Formula & Symmetry & System & Method & Remark & Result & experiment \\
\hline
Ca2MgGa7 & P-4m2 & - & PET-OMat-S (machine-learned potential) & - & volume 21.1 Å³/atom & - \\
FrKAgAuTe$_2$ & P$\bar{3}$m1, #164 & m/n superlattice, m = 2, n = 2 & r²SCAN & - & volume 35.0 Å³/atom & - \\
MnCu2Ag2ZnAl2 & P4mm & 1 + 1 superlattice & GGA-PBEsol & - & energy of formation -0.07 eV/atom & - \\
BaSrO4 & P-1 & 2 + 2 superlattice & LDA & doubtful: it includes the strain energy of another functional's geometry & energy of formation -2.21 eV/atom & - \\
K$_2$Ga$_2$O$_2$TeS & Pmm2, #25 & m/n superlattice, m = 3, n = 3 & LAK & doubtful: it includes the strain energy of another functional's geometry & energy of formation -1.28 eV/atom & - \\
SrEu2Bi2 & P-3m1 & - & PET-OMat-S (machine-learned potential) & - & shear modulus (Hill average) 13.58 GPa; Young's modulus (Hill average) 35.24 GPa; elastic constant C11 50.38 GPa; elastic constant C12 22.42 GPa; elastic constant C13 20.79 GPa; elastic constant C33 36.15 GPa & - \\
YHoGa4 & F-43m & 1 + 1 superlattice & r²SCAN+SOC & - & calculated band gap 0.00 eV & - \\
Zr$_2$Cu$_2$SiGeP$_2$ & P$\bar{4}$m2, #115 & m/n superlattice, m = 1, n = 1 & PET-OMAD-S (machine-learned potential) & - & shear modulus (Hill average) 83.83 GPa; Young's modulus (Hill average) 208.2 GPa; highest zone-centre vibration of the computed cell 321.7 cm⁻¹; Poisson's ratio (Hill average) 0.241; longitudinal speed of sound in a polycrystal 6.143 km/s; transverse speed of sound in a polycrystal 3.586 km/s & - \\
ScSe (scandium monoselenide) & P6$_3$/mmc, #194 & - & PET-MAD-S 1.6 (machine-learned potential) & - & energy of formation -1.84 eV/atom & - \\
ScCoC2 & Amm2 & - & MACE-MPA-0 (machine-learned potential) & - & bulk modulus 183 GPa & - \\
Ta$_2$Pd & P4/nmm, #129 & - & GGA-PBEsol & - & energy of formation -0.26 eV/atom & - \\
Cr$_3$Mo$_3$Ge$_2$ & R32, #155 & m/n superlattice, m = 1, n = 1 & r²SCAN+rVV10 & - & density of states within about 0.4 eV of the Fermi level 0.631 states/eV per atom & - \\
cubic perovskite calcium titanium trioxide & - & - & PET-OMat-S (machine-learned potential) & - & volume 11.8 Å³/atom & CaTiO3 (Pnma): volume 11.17 Å³/atom (298 K, diffraction) \\
Sc$_3$TiNi$_2$ & P4/mmm, #123 & - & HSE & - & density of states within about 0.4 eV of the Fermi level 0.711 states/eV per atom & - \\
ZrSnO$_4$ & P$\bar{4}$2$_1$m, #113 & m/n superlattice, m = 2, n = 2 & HSE & - & volume 12.4 Å³/atom & - \\
HfSSe & - & two-dimensional (2D) nanosheet, 2L, parallel, top-layer Se over bottom-layer Hf & r²SCAN+D3(BJ) & - & binding energy of the two layers 0.287 J/m² & - \\
Fe$_2$RuRhPt$_2$ & P4mm, #99 & m/n superlattice, m = 1, n = 1 & LDA & not the ground state; doubtful: it includes the strain energy of another functional's geometry & energy of formation -0.04 eV/atom & - \\
Hf$_4$V & C2/m, #12 & - & GGA-PBEsol & - & volume 20.0 Å³/atom & - \\
beta-mercury(II) sulfide & F$\bar{4}$3m, #216 & - & Stillinger-Weber (force field) & - & shear modulus (Hill average) 24.21 GPa; Young's modulus (Hill average) 64.98 GPa; elastic constant C11 92.76 GPa; elastic constant C12 56.49 GPa; elastic constant C44 29.37 GPa; Poisson's ratio (Hill average) 0.342 & C11 81.3 GPa (cubic), C12 62.2 GPa (cubic), C44 26.4 GPa (cubic) \\
Mg$_2$Zn$_2$S$_2$SeTe & Pmm2, #25 & m/n superlattice, m = 1, n = 1 & PET-OMat-S (machine-learned potential) & - & energy of formation -0.93 eV/atom & - \\
HfZrCuAgSn$_4$ & Pmm2, #25 & m/n superlattice, m = 1, n = 1 & PET-OMat-S (machine-learned potential) & - & volume 21.0 Å³/atom & - \\
FeCoZnSi & P4/mmm, #123 & m/n superlattice, m = 1, n = 1 & PET-OMat-S (machine-learned potential) & - & energy of formation -0.28 eV/atom & - \\
Ti$_2$Si & P4/nmm, #129 & - & r²SCAN & - & lattice constant a 3.649 Å; lattice constant c 7.058 Å; density 4.376 g/cm³; mean distance to the nearest neighbour 2.596 Å; mean distance from Ti to its 5 nearest neighbours 2.618 Å & - \\
Sc4InGaS2 & P-3m1 & 2 + 2 superlattice & rSCAN & - & density of states within about 0.4 eV of the Fermi level 0.516 states/eV per atom & - \\